DFT results

tetragonal pentatantalum trisilicide, ε_biax = +2.4% in the (001) plane by WC → mean density of states in a window of roughly ±0.4 eV centred on EF 0.378 states/eV per atom
hcp yttrium (P63/mmc), ε_biax = -1.2% in the (0001) plane by r²SCAN (remark: without LO-TO splitting) → highest Γ-point phonon frequency 156 cm-1
CrWN2 (P-3m1), +1% strain applied along the [0001] axis by GGA-PBEsol (remark: doubtful) → length of lattice vector a 2.765 Å, cell parameter along the c axis 5.443 Å, density 12.16 g cm⁻³, average nearest-neighbor distance ⟨dNN⟩ 2.068 Å, minimum first-shell coordination distance d_min of W 2.160 Å, largest W–ligand distance in the first coordination shell 2.160 Å
hexagonal-diamond germanium (P63/mmc), ε_biax = -2.4% in the (10-10) plane by SCAN (remark: doubtful: the k-mesh, or the interpolation on it, may be too coarse; without LO-TO splitting) → highest Γ-point phonon frequency 314 cm-1 [experiment: unstrained Ge (4-layer polytype, P63/mmc): highest zone-centre phonon 299 cm⁻¹ (powder, Raman)]
NiAl2 (P-3m1) by MACE-MPA-0 (machine-learned potential) → average volume per atom 13.8 A^3/atom
ordered GaTe0.5Se0.5 (R-3m), +2% biaxial strain in (11-20), no Poisson relaxation by GGA-PBEsol → average nearest-neighbor distance ⟨dNN⟩ 2.809 Å, minimum first-shell coordination distance d_min of Te 2.901 Å, largest Te–ligand distance in the first coordination shell 2.920 Å
MnFe2CoB2 (Cm), -0.8% biaxial strain in the (001) plane by GGA-PBE → total magnetic moment per atom 0.87 μ_B/atom
TiCoNi2Al2 (Amm2), at 12 GPa by GGA-PBEsol → average volume per atom 11.5 A^3/atom
ordered Hf0.5Ti0.5N (C2/m), chemically ordered, C2/m by GGA-PBEsol → formation energy per atom -1.94 eV per atom
ilmenite-type manganese metastannate (R-3), ε_biax = -2.25% in the (0001) plane by r²SCAN → total magnetic moment per atom 0.00 μ_B/atom
NbV4C3 (P63/mmc), at 5 GPa by rev-vdW-DF2 → mean density of states in a window of roughly ±0.4 eV centred on EF 0.612 states/eV per atom
ordered Sr0.5Ca0.5TiO3 (P4/mmm), lattice fixed to that of SrCaHf2O6 by GGA-PBEsol (remark: doubtful) → direction-averaged hole mass mh (harmonic mean) 1.241 m_e
Ge9Si5 (R3m) by Tersoff (force field) → bulk elastic modulus 83 GPa
MoReS3Se (P3m1), ε_biax = -1.5% in the (0001) plane by PBE+D3(BJ) → length of lattice vector a 3.088 Å, cell parameter along the c axis 12.50 Å, density 7.354 g cm⁻³, average nearest-neighbor distance ⟨dNN⟩ 2.414 Å, minimum first-shell coordination distance d_min of Re 2.361 Å, largest Re–ligand distance in the first coordination shell 2.595 Å
AsSbSTe2, freestanding sheet, ε_biax = +3.2% in plane by DFT-LDA → calculated Eg 0.66 eV
Re2TeMoO12 (P4mm) by r²SCAN (remark: doubtful) → mean density of states in a window of roughly ±0.4 eV centred on EF 0.126 states/eV per atom